First-principles data

Calculations on NiAs-type MnSb with DFT-r2SCAN yield a largest local moment of 3.88 μ_B, a saturation magnetization of 1.00 T, an abs((N_↑ − N_↓)/(N_↑ + N_↓)) at EF of 4 % and an E(lowest non-FM order) − E(FM) of 80 meV per magnetic atom. When it is measured, the ordered moment is 3.3 μB (NiAs type, powder, for Mn, 293 K, magnetic form factor extrapolated to zero scattering vector, neutron diffraction) and the saturation magnetisation is 0.892 T (298 K).

With r2SCAN+U, we obtain for Cr2O3F [Cc] a largest local moment of 2.14 μ_B, a saturation magnetization of 0.98 T, an abs((N_↑ − N_↓)/(N_↑ + N_↓)) at EF of 100 % and an E(lowest non-FM order) − E(FM) of 50 meV per magnetic atom.

With DFT-r2SCAN, we obtain for CoFe3LaB4 [Pc, No. 7] a largest local moment of 1.77 μ_B, a saturation magnetization of 0.00 T and an abs((N_↑ − N_↓)/(N_↑ + N_↓)) at EF of 0.0 %.

Calculations on Be4FeLu [P-6m2, No. 187] with DFT-r2SCAN yield a largest local moment of 2.44 μ_B, a saturation magnetization of 0.00 T, an abs((N_↑ − N_↓)/(N_↑ + N_↓)) at EF of 0.0 % and an E(lowest non-FM order) − E(FM) of -123 meV per magnetic atom.

Calculations on ZnCu2SrO4 [I4mm, No. 107] with DFT-r2SCAN yield a largest local moment of 0.49 μ_B, a saturation magnetization of 0.00 T and an E(lowest non-FM order) − E(FM) of -49 meV per magnetic atom.

Calculations on Co3Rb2S4 [Ibam, No. 72] with DFT-r2SCAN yield a largest local moment of 2.18 μ_B, a saturation magnetization of 0.00 T and an E(lowest non-FM order) − E(FM) of -149 meV per magnetic atom.

Calculations on ZrEuN2 [R-3m, No. 166] with DFT-r2SCAN yield a largest local moment of 6.47 μ_B, a saturation magnetization of 0.00 T, an abs((N_↑ − N_↓)/(N_↑ + N_↓)) at EF of 0.0 % and an E(lowest non-FM order) − E(FM) of -21 meV per magnetic atom.

With DFT-PBE, we obtain for FeLiO2 [I-42d, No. 122] a largest local moment of 3.22 μ_B, a saturation magnetization of 0.00 T and an E(lowest non-FM order) − E(FM) of -612 meV per magnetic atom. In experiments on FeLiO2 (tetragonal, I41/amd), the ordered moment is 4.5 μB (for Fe, 77 K).

Calculations on TaCr2O6 [Pna21, No. 33] with r2SCAN+U+rVV10 yield a largest local moment of 2.19 μ_B, a saturation magnetization of 0.63 T and an E(lowest non-FM order) − E(FM) of 12 meV per magnetic atom.

With DFT-PBE, we obtain for Au2Ag2Mn [C2/m, No. 12] a largest local moment of 4.04 μ_B, a saturation magnetization of 0.56 T, an abs((N_↑ − N_↓)/(N_↑ + N_↓)) at EF of 17 % and an E(lowest non-FM order) − E(FM) of 61 meV per magnetic atom.

With r2SCAN+rVV10, we obtain for LiMnP [P4/nmm] a largest local moment of 3.80 μ_B, a saturation magnetization of 0.00 T and an E(lowest non-FM order) − E(FM) of -540 meV per magnetic atom.

Calculations on OsAlO4 [P2/c, No. 13] with DFT-r2SCAN yield a largest local moment of 1.23 μ_B, a saturation magnetization of 0.00 T and an E(lowest non-FM order) − E(FM) of -81.9 meV per magnetic atom.

With r2SCAN+U, we obtain for CrSi2O5 [Imma, No. 74] a largest local moment of 2.94 μ_B, a saturation magnetization of 0.00 T and an E(lowest non-FM order) − E(FM) of -146 meV per magnetic atom.

With DFT-r2SCAN, we obtain for MoCeN3 [R-3c, No. 167] (remark: the magnetic order is undecided) a largest local moment of 0.30 μ_B, a saturation magnetization of 0.08 T, an abs((N_↑ − N_↓)/(N_↑ + N_↓)) at EF of 65 % and an E(lowest non-FM order) − E(FM) of 4 meV per magnetic atom.

With r2SCAN+rVV10, we obtain for GdIBr [R3m] a largest local moment of 7.35 μ_B, a saturation magnetization of 0.94 T and an E(lowest non-FM order) − E(FM) of 0.0 meV per magnetic atom.

Calculations on SrCoO2 [I-42d] with DFT-r2SCAN yield a largest local moment of 2.35 μ_B, a saturation magnetization of 0.00 T and an E(lowest non-FM order) − E(FM) of -12.8 meV per magnetic atom.

With r2SCAN+rVV10, we obtain for MoCrCl6 [R3, No. 146] (remark: the magnetic order is undecided) a largest local moment of 2.77 μ_B, a saturation magnetization of 0.38 T and an E(lowest non-FM order) − E(FM) of 0.0 meV per magnetic atom.

With r2SCAN+U, we obtain for CrCo3Li4O8 [P3m1, No. 156] a largest local moment of 2.37 μ_B, a saturation magnetization of 0.00 T and an E(lowest non-FM order) − E(FM) of -102 meV per magnetic atom.

With DFT-r2SCAN, we obtain for InTm2 [I4/mcm, No. 140] (remark: 4f moments left out) a largest local moment of 0.19 μ_B, a saturation magnetization of 0.13 T, an abs((N_↑ − N_↓)/(N_↑ + N_↓)) at EF of 7 % and an E(lowest non-FM order) − E(FM) of 29 meV per magnetic atom.

Calculations on CrTcF6 [I4/mmm] with r2SCAN+U yield a largest local moment of 3.08 μ_B, a saturation magnetization of 0.00 T and an E(lowest non-FM order) − E(FM) of -26 meV per magnetic atom.

Calculations on FeCaK2O4 [I-4, No. 82] with r2SCAN+rVV10 yield a largest local moment of 2.85 μ_B, a saturation magnetization of 0.00 T and an E(lowest non-FM order) − E(FM) of -3 meV per magnetic atom.

Calculations on Cs4Fe2O5 [C2] with r2SCAN+rVV10 yield a largest local moment of 3.48 μ_B, a saturation magnetization of 0.00 T and an E(lowest non-FM order) − E(FM) of -314 meV per magnetic atom.

Calculations on Fe2K3Te4F [Imm2, No. 44] with r2SCAN+rVV10 yield a largest local moment of 3.41 μ_B, a saturation magnetization of 0.00 T and an E(lowest non-FM order) − E(FM) of -370 meV per magnetic atom.

With r2SCAN+U+rVV10, we obtain for Mn3Ca2O8 [C2/m, No. 12] (remark: the magnetic order is undecided) a largest local moment of 2.63 μ_B, a saturation magnetization of 0.71 T and an E(lowest non-FM order) − E(FM) of 0.0 meV per magnetic atom. Experiment gives it an ordered moment of 2 μB (for Mn, 4 K, neutron powder diffraction).

With DFT-PBE, we obtain for CoSnO3 [R-3] a largest local moment of 2.47 μ_B, a saturation magnetization of 0.00 T, an abs((N_↑ − N_↓)/(N_↑ + N_↓)) at EF of 0.0 % and an E(lowest non-FM order) − E(FM) of -11 meV per magnetic atom.

With DFT-r2SCAN, we obtain for ZnIr2Fe [Fm-3m, No. 225] a largest local moment of 3.37 μ_B, a saturation magnetization of 0.92 T, an abs((N_↑ − N_↓)/(N_↑ + N_↓)) at EF of 51 % and an E(lowest non-FM order) − E(FM) of 146 meV per magnetic atom.

With DFT-r2SCAN, we obtain for Ga2Np [P63/mmc, No. 194] a largest local moment of 3.82 μ_B, a saturation magnetization of 0.00 T, an abs((N_↑ − N_↓)/(N_↑ + N_↓)) at EF of 0.0 % and an E(lowest non-FM order) − E(FM) of -175 meV per magnetic atom. In experiments on Ga2Np (P6/mmm), the ordered moment is 2.39 μB (for Np, Mössbauer spectroscopy and magnetization).

Calculations on ordered Na0.5Li0.5CrS2 [Imma, No. 74] with DFT-PBE yield a largest local moment of 2.80 μ_B, a saturation magnetization of 0.52 T and an E(lowest non-FM order) − E(FM) of 7 meV per magnetic atom.

Calculations on VMnSb [P4/nmm] with DFT-r2SCAN yield a largest local moment of 3.92 μ_B, a saturation magnetization of 0.00 T, an abs((N_↑ − N_↓)/(N_↑ + N_↓)) at EF of 0.0 % and an E(lowest non-FM order) − E(FM) of -128 meV per magnetic atom.

With DFT-r2SCAN, we obtain for LiGdSiS4 [I222] a largest local moment of 6.98 μ_B, a saturation magnetization of 0.00 T and an E(lowest non-FM order) − E(FM) of -2 meV per magnetic atom.

Calculations on Ru2GdSi2 [I4/mmm, No. 139] with DFT-r2SCAN yield a largest local moment of 7.10 μ_B, a saturation magnetization of 1.00 T, an abs((N_↑ − N_↓)/(N_↑ + N_↓)) at EF of 13 % and an E(lowest non-FM order) − E(FM) of 5 meV per magnetic atom. When Ru2GdSi2 (I4/mmm) is measured, the ordered moment is 6.98 μB (for Gd, at 5 K, by neutron diffraction, on a powder) and the saturation moment per atom is 1.4 μB (ThCr2Si2-type tetragonal, forced ferromagnetic, single crystal, 5 K, magnetization).

With r2SCAN+U, we obtain for Ni7V2O11 [Cm] (remark: the magnetic order is undecided) a largest local moment of 1.66 μ_B, a saturation magnetization of 0.24 T and an E(lowest non-FM order) − E(FM) of -66 meV per magnetic atom.